formula	symmetry	functional	remark	result	measured
PtNi3Al4	Im-3m	DFT (PBEsol)	-	resistivity at 300 K 9.7 μΩ cm	-
Lu2Si2O7	Fd-3m	HSE06 hybrid DFT	-	calculated band gap 6.99 eV	Lu2Si2O7 (C2/m): optical gap = 7.15 eV (10 K, exciton peak in synchrotron VUV luminescence excitation)
CsRbK2S2	P4mm	HSE12	-	calculated band gap 3.48 eV	-
ScAgSiSn	Pmmm	HSE06 hybrid DFT	without LO-TO splitting	highest zone-center phonon frequency 267 cm⁻¹	-
In5AlAs3Sb3	P3m1	r2SCAN meta-GGA	-	lattice constant a 4.435 Å; lattice constant c 21.73 Å; density 5.345 g/cm³; mean distance to the nearest neighbour 2.650 Å	-
FeCo4Ge3	P4/mmm	DFT (PBEsol)	without LO-TO splitting	highest zone-center phonon frequency 249 cm⁻¹	-
CsRbNa2Se2	P4mm	PET-OMat-S+D3(BJ) (machine-learned potential)	-	bulk modulus 20 GPa	-
K2AgAuTe2	P-6m2	N12	without LO-TO splitting	highest zone-center phonon frequency 144 cm⁻¹	-